At the optB88-vdW level, Ag2O3 [Fdd2] (remark: doubtful: it relaxed to a cell whose proportions differ from the given one's by over 8%) shows a mean atomic volume of 12.8 A^3/atom. Experiment gives it a volume of 12.36 Å³/atom (diffraction).
At the DFT (PBEsol) level, rhombohedral AsO3Y [R3m] shows a mean atomic volume of 17.2 A^3/atom.
At the DFT (r2SCAN) level, orthorhombic CsAgCdSe2 (cesium silver cadmium selenide) [Cmme] shows a mean atomic volume of 31.5 A^3/atom.
According to DFT (PBEsol), Ta2Nb2AsN3 [Pmm2] (+0.8% biaxial strain in the (001) plane) has a mean atomic volume of 12.3 A^3/atom.
At the DFT (PBEsol) level, orthorhombic YAgHfS4 (yttrium silver hafnium sulfide) [Imma] shows a mean atomic volume of 22.5 A^3/atom.
According to DFT (PBEsol), Ga2SeI4 [I4/mmm] has a mean atomic volume of 34.3 A^3/atom.
At the DFT (r2SCAN) level, MgIn2HfO6 [R3] (-1.5% uniaxial strain along [11-20]) shows a mean atomic volume of 12.0 A^3/atom.
According to PET-MAD-S 1.6 (machine-learned potential), orthorhombic Al3BP3Sb [Pmm2] has a mean atomic volume of 20.0 A^3/atom.
At the PET-OMat-S (machine-learned potential) level, monoclinic O3SiZn [C2/m] shows a mean atomic volume of 9.8 A^3/atom. When O3SiZn (C2/c) is measured, the volume is 11.05 Å³/atom (diffraction).
According to PET-MAD-S 1.6 (machine-learned potential), orthorhombic FHLa2SeTe [Imm2] has a mean atomic volume of 22.3 A^3/atom.
At the DFT (PBEsol) level, monoclinic AsGa2P [C2/m] shows a mean atomic volume of 21.5 A^3/atom.
According to DFT (PBEsol), tetragonal La2InSi (lanthanum indium silicide) [P4/mmm] has a mean atomic volume of 26.6 A^3/atom.
At the PET-OMat-S (machine-learned potential) level, orthorhombic ScIn2N3 (scandium indium nitride) [Immm] shows a mean atomic volume of 12.6 A^3/atom.
At the DFT (r2SCAN) level, K2NiF4-type Ca2O4Si [I4/mmm] shows a mean atomic volume of 10.6 A^3/atom. As measured, Ca2O4Si (P21/c) has a volume of 12.32 Å³/atom (diffraction).
According to TM, tetragonal HgSb2 (mercury antimonide) [I4122] has a mean atomic volume of 30.8 A^3/atom.
According to vdW-DF-C09, tetragonal GeLaPRu2 [I4mm] (+1% biaxial strain in the (001) plane) has a mean atomic volume of 17.8 A^3/atom.
At the MS-PBEl level, inverse perovskite InLa3O (at 1.5 GPa) shows a mean atomic volume of 25.5 A^3/atom.
According to r2SCAN-L, C15 TaV2 has a mean atomic volume of 15.0 A^3/atom. Experiment gives it a volume of 15.29 Å³/atom (diffraction).
According to DFT (PBEsol), rhombohedral Pd-Cu compound PdCu [R-3m] has a mean atomic volume of 13.1 A^3/atom. As measured, PdCu (Pm-3m) has a volume of 13.34 Å³/atom (diffraction).
According to DFT (LDA), Sc2AuIn [P4/mmm] has a mean atomic volume of 19.5 A^3/atom.
At the MS2 level, tetragonal Y-Ga compound Y3Ga [P4/mmm] shows a mean atomic volume of 27.9 A^3/atom.
According to SevenNet-0 (machine-learned potential), cubic Cs3AuO (cesium gold oxide) [Pm-3m] has a mean atomic volume of 39.9 A^3/atom. When Cs3AuO (P63/mmc) is measured, the volume is 37.49 Å³/atom (diffraction).
At the PET-OMAD-S+D3(BJ) (machine-learned potential) level, orthorhombic Ag3AsS4 [Pmn21] shows a mean atomic volume of 20.5 A^3/atom. As measured, it has a volume of 22.33 Å³/atom (diffraction).
At the DFT (r2SCAN) level, Zn2In3GaO8 [R-3m] shows a mean atomic volume of 12.1 A^3/atom.
According to DFT (PBEsol), rhombohedral As6Ga7Sb [R3m] has a mean atomic volume of 23.5 A^3/atom.
At the SevenNet-0+D3(BJ) (machine-learned potential) level, monoclinic BrI3In4O4 [Cm] shows a mean atomic volume of 23.1 A^3/atom.
According to SG4, rhombohedral Hf-W-Al compound Hf2WAl3 [R-3m] (+3% uniaxial strain along [0001]) has a mean atomic volume of 17.5 A^3/atom.
At the PET-MAD-S 1.6+D3(BJ) (machine-learned potential) level, tetragonal NaHgBiS4 (sodium mercury bismuth sulfide) [I-4] shows a mean atomic volume of 29.4 A^3/atom.
According to SevenNet-l3i5 (machine-learned potential), tetragonal FLiRb2Te [P4/mmm] has a mean atomic volume of 29.7 A^3/atom.
At the r2SCAN+rVV10 level, monoclinic HfSe2Te2Zr [C2/m] (-1.6% biaxial strain in the (100) plane) shows a mean atomic volume of 27.9 A^3/atom.
At the DFT (r2SCAN) level, wurtzite AsIn (-3% biaxial strain in the (0001) plane) shows a mean atomic volume of 27.3 A^3/atom. When unstrained AsIn (F-43m) is measured, the volume is 27.79 Å³/atom (diffraction).
At the hybrid DFT (HSE06) level, monoclinic Hf-Mo-Ga compound Hf3MoGa2 [P2/m] shows a mean atomic volume of 18.2 A^3/atom.